Calculated properties

Compound & Symmetry & System & measured & Method & Remark & Result \\
\hline
GdO(NO2) & Cmme & - & - & r²SCAN+rVV10 & - & formation energy -1.91 eV atom⁻¹ \\
orthorhombic K₂LiGaAs₂ & Cmce & - & - & r²SCAN+rVV10 & - & ρ_calc 3.48 g/cm^3; energy relative to the most stable decomposition products -78 meV per atom; cohesive energy 2.83 eV atom⁻¹ \\
triclinic Y₂MoO₃(SeO₃)₃ & P1̄ & - & - & r2SCAN meta-GGA & - & magnetization M 0.00 μB per atom \\
monoclinic SnTe₅ & P2/m & - & - & HSE06 hybrid DFT & - & calculated band-gap energy 0.00 eV \\
monoclinic Ag₂In₂GeSe₆ & Cc & - & volume 25.76 Å³/atom (diffraction) & r²SCAN+rVV10 & - & volume per atom 26.1 Å³ per atom \\
AgCuSe2 & P21/c & neutral Ag vacancy, Ag-rich & - & r2SCAN meta-GGA & - & formation energy -0.33 eV \\
monoclinic Sc₅Zr₄N₁₀ (010) surface & C2/m & - & - & PET-MAD, on structures that it relaxed and DFT didn't & on (010), with the saddle 0.97 eV below the gas & Ea(H₂O(g) dissociative adsorption, MLIP//MLIP) 0.00 eV \\
monoclinic In₃GaSnSb₂Te & Cm & - & - & r²SCAN+rVV10 & - & B0 44 GPa \\